DFT (PBE) run on Al1 Au1 Cr4 S8 (space group F-43m, #216) finished: ρ = 4.453 g/cm3, average nearest-neighbour interatomic distance = 2.347 Å, unit-cell parameter a = 10.09 Å, Au-site bond length averaged over the 4 nearest neighbours = 2.430 Å
AM05 run on cubic perovskite KZnF3 (space group Pm-3m) finished: average ε∞ = 2.363, isotropically averaged refractive index n(λ → ∞) = 1.537, signed birefringence (nε − nω) = 0.000 [experiment: electronic permittivity 2.17 (single crystal, infrared reflectivity at room temperature), refractive index 1.53 (at 589 nm)]
DFT (PBE) run on Co9 Fe1 (space group P-6m2, #187) finished: mean density of states in a window of roughly ±0.2 eV centred on EF = 0.950 states/eV per atom, spin polarization ratio near the Fermi energy = -62.99 %, highest spin magnetic moment among all atomic sites = 2.388 Bohr magnetons
DFT-LDA run on KAg2NbS4 (space group I-42m) (remark: doubtful) finished: hole effective mass (harmonic mean over directions) = 0.519 m_e
DFT (PBEsol) run on Na2 O6 Sn1 W1 (space group R-3, #148) finished: bulk modulus B = 142 GPa
DFT (PBEsol) run on monoclinic wolframite scandium niobate, (001)-plane biaxial strain: +2%, cell clamped out of plane finished: electron effective mass = 1.63 m_e
DFT-LDA run on SnSi4Ge5 (space group I-4m2), -3.6% biaxial strain in the (001) plane finished: V/N = 20.8 Å^3/atom
DFT (r2SCAN) run on HfCl4 (hafnium tetrachloride) (space group P2/c, #13) (remark: doubtful) finished: hole effective mass (harmonic mean over directions) = 1.726 m_e
rSCAN run on Mo1 O5 Zr1 (space group Pm, #6), biaxial ε∥ = +1%, (010) plane finished: computed band-gap energy = 1.19 eV
SevenNet-0 (machine-learned potential) run on BaZrTi2O7 (space group Imma) finished: bulk modulus B = 159 GPa
MACE-MPA-0 (machine-learned potential) run on Cr1 Mo2 N3 (space group R-3c, #167) (remark: without LO-TO splitting) finished: top zone-centre optical mode = 623 cm-1
DFT (PBEsol) run on BeZn3Te4 (space group P3m1) finished: unit-cell parameter a = 4.199 Å, unit cell dimension c = 13.87 Å, ρ = 5.608 g/cm3, average nearest-neighbour interatomic distance = 2.554 Å, d_min(Be–first shell) = 2.444 Å, distance from beryllium to the furthest atom in its first coordination sphere = 2.531 Å
DFT (PBE) run on Ca1 Pb3 (space group Pm-3m, #221), same cell size and shape as LaPb3 (remark: doubtful) finished: mean density of states in a window of roughly ±0.2 eV centred on EF = 0.387 states/eV per atom, average Fermi velocity = 4.783 10⁵ m/s
DFT-LDA run on O5 Sb1 Ta1 (space group Pm, #6) finished: static εr = 22.6
DFT (PBEsol) run on Al2 Ni1 Ru1 (space group Cmmm, #65) finished: V/N = 12.5 Å^3/atom
DFT (PBE) run on Al4 Co3 (space group Cm, #8) finished: V/N = 13.1 Å^3/atom
PBE+D3(BJ) run on TiS2 (titanium disulfide) (space group P-3m1, #164), [1-100] axis strained uniaxially by +2.4% finished: lowest ω_opt(Γ) (< 0 if imaginary) = 153.9 cm-1
DFT (PBE) run on O10 Sb1 Ta1 V2 (space group Pm, #6) finished: computed band-gap energy = 1.31 eV
DFT (PBEsol) run on Pd7 Se2 (space group P21/c, #14), (010)-plane biaxial strain: -3.6%, cell clamped out of plane finished: mean density of states in a window of roughly ±0.4 eV centred on EF = 0.509 states/eV per atom, strain-induced change in total energy = 48.67 meV atom⁻¹, direction-averaged in-plane stress σip (positive for tension) = -15.63 GPa
optB88-vdW run on B4 Fe1 Ni3 (space group Pm, #6) (remark: doubtful: it includes the strain energy of another functional's geometry) finished: ΔEf = -0.24 eV/atom
DFT (r2SCAN) run on Cl3 Cs1 Cu2 (space group Cmcm, #63), (001)-plane biaxial strain: +4.5%, cell clamped out of plane finished: electron effective mass = 0.44 m_e
DFT (r2SCAN) run on ZrW4N5 (space group I4/m) finished: computed band-gap energy = 0.00 eV
RPBE run on Bi1 Ca2 O6 Ta1 (space group P4/mmm, #123) finished: V/N = 15.8 Å^3/atom
DFT-LDA run on Cd1 Se2 Si1 (space group P-6m2, #187), [0001] axis strained uniaxially by -2% finished: computed band-gap energy = 0.00 eV
DFT (r2SCAN) run on Mo1 Zn3 (space group Pm-3m, #221) finished: bulk modulus B = 154 GPa
DFT-LDA run on Co7 Ge6 Sc4 (space group Im-3m, #229), [111] axis strained uniaxially by +0.8% finished: unit-cell parameter a = 7.672 Å, ρ = 7.562 g/cm3, average nearest-neighbour interatomic distance = 2.454 Å, d_min(Ge–first shell) = 2.373 Å, distance from germanium to the furthest atom in its first coordination sphere = 2.430 Å, average lateral strain = -0.177 % [experiment: unstrained Co7 Ge6 Sc4 (U4Re7Si6 type, Im-3m): a = 7.85 Å]
optB86b-vdW run on C1 Ga1 Ru3 (space group Pm-3m, #221) (remark: without LO-TO splitting) finished: top zone-centre optical mode = 570 cm-1
PBE+D3(BJ) run on Br1 Nb1 P1 (space group P-6m2, #187), (0001)-plane biaxial strain: +1.5%, cell clamped out of plane finished: strain-induced change in total energy = 2.804 meV atom⁻¹, direction-averaged in-plane stress σip (positive for tension) = 1.719 GPa
DFT (r2SCAN) run on Ge2 Si1 Sn3 (space group Imm2, #44), biaxial ε∥ = +1%, (001) plane (remark: doubtful) finished: mean density of states in a window of roughly ±0.2 eV centred on EF = 0.055 states/eV per atom
PBE+D3(BJ) run on Nb2 Re2 Se7 Te1 (space group Pm, #6), (001)-plane biaxial strain: +3%, cell clamped out of plane finished: mean density of states in a window of roughly ±0.4 eV centred on EF = 0.595 states/eV per atom, strain-induced change in total energy = 21.23 meV atom⁻¹, direction-averaged in-plane stress σip (positive for tension) = 5.148 GPa
RPBE run on Ag1 In1 Sn2 (space group C2/m, #12) finished: mean density of states in a window of roughly ±0.2 eV centred on EF = 0.443 states/eV per atom, average Fermi velocity = 10.42 10⁵ m/s
DFT (PBEsol) run on Ba1 O6 Sr1 Zr2 (space group P4/mmm, #123) finished: electron effective mass = 0.48 m_e